Simulation summary

MnIr in Pmma by PET-OMAD-S (machine-learned potential) (remark: not the ground state) → cell volume per atom 12 Å^3/atom; vs measured: MnIr (P4/mmm): volume = 13.53 Å³/atom (diffraction)
In6N3PAs2 in P31m by r²SCAN+D3(BJ)-ATM → cell volume per atom 21 Å^3/atom
Fr2Rb6Te3Se in Fmm2 by MS0 → cell volume per atom 53 Å^3/atom
Cd2Zn3Se5 in R3m by r²SCAN → cell volume per atom 25 Å^3/atom
L12-ordered Fe3Pt, under biaxial strain of +2.4% in the (110) plane by r²SCAN → cell volume per atom 13 Å^3/atom; vs measured: unstrained Fe3Pt (Pm-3m): volume = 12.97 Å³/atom (diffraction)
tetragonal lead(II) titanate in P4mm, uniaxially strained by +1% along [100] by PBEsol → cell volume per atom 13 Å^3/atom; vs measured: unstrained PbTiO3 (P4mm): volume = 12.66 Å³/atom (90 K, diffraction)
ordered Al0.75In0.25O in Amm2 by PBEsol+D3(BJ)-ATM → cell volume per atom 14 Å^3/atom
RbSbO2 in C2/c by PBEsol → cell volume per atom 21 Å^3/atom
AlTe in Fm-3m by PET-OMAD-S (machine-learned potential) → cell volume per atom 24 Å^3/atom
BiAsO4 in I41/a, -1.5% biaxial strain in the (110) plane by r²SCAN+D3(BJ)-ATM → cell volume per atom 12 Å^3/atom; vs measured: unstrained BiAsO4 (I41/a): volume = 12.58 Å³/atom (diffraction)
ordered Mg0.75Zn0.25Pt in I4/mmm by r²SCAN+D3(BJ)-ATM → cell volume per atom 15 Å^3/atom
Ag3SO4F in P-43m, -2% uniaxial strain along [110] by HSE06 → cell volume per atom 14 Å^3/atom
methane in I-43m, P = 0.5 GPa by vdW-DF3-opt2 (remark: doubtful: the pseudopotential, basis or grid may have caused an error) → cell volume per atom 8 Å^3/atom
GaAl2B2As5 in R3m by HSE06 → cell volume per atom 19 Å^3/atom
Nb-W-Mo compound NbW4Mo in C2/m, uniaxially strained by +1.5% along [010] by PBEsol → cell volume per atom 16 Å^3/atom
Hf-Rh-Zn-Ga compound HfRh4Zn2Ga in P4/mmm by HSE06 → cell volume per atom 14 Å^3/atom
YNiC2 (yttrium nickel carbide) in Amm2 by PET-OMat-S (machine-learned potential) → cell volume per atom 12 Å^3/atom
CdGaAsTe in R3m by LDA → cell volume per atom 27 Å^3/atom
In4AsPSb2 in Cm by r²SCAN → cell volume per atom 31 Å^3/atom
Sb2STeSe in P2/m by PET-MAD-S 1.6+D3(BJ) (machine-learned potential) → cell volume per atom 28 Å^3/atom
SrAg2Se2 in P-3m1 by N12 → cell volume per atom 24 Å^3/atom
SrThBr6 (strontium thorium bromide) in C2/m by r²SCAN+D3(BJ) → cell volume per atom 38 Å^3/atom
HfSnO4 (hafnium tin oxide) in I-4m2 by PBEsol → cell volume per atom 14 Å^3/atom
WZnAl2 in I-4m2 by r²SCAN → cell volume per atom 14 Å^3/atom
Ba-Na-Mg-In compound BaNaMg2In2 in P-3m1 by HSE06 → cell volume per atom 31 Å^3/atom
beryllium monosulfide in P4/nmm by SCAN+rVV10 → cell volume per atom 16 Å^3/atom
dizinc stannate in I-42m by PBEsol → cell volume per atom 14 Å^3/atom
HfZrPtSe6 (hafnium zirconium platinum selenide) in P3m1, under biaxial strain of +1% in the (0001) plane by r²SCAN+rVV10 → cell volume per atom 24 Å^3/atom
ordered Mg0.75Zn0.25O in Cmmm, P = 6 GPa by MS-B86bl → cell volume per atom 9 Å^3/atom
Rb2AuI (rubidium gold iodide) in Fm-3m by r²SCAN → cell volume per atom 39 Å^3/atom
Nb3MoAl2C2 (niobium molybdenum aluminum carbide) in P3m1 by PBEsol → cell volume per atom 14 Å^3/atom
InTaSe4 in P2/c by MS-B86bl → cell volume per atom 25 Å^3/atom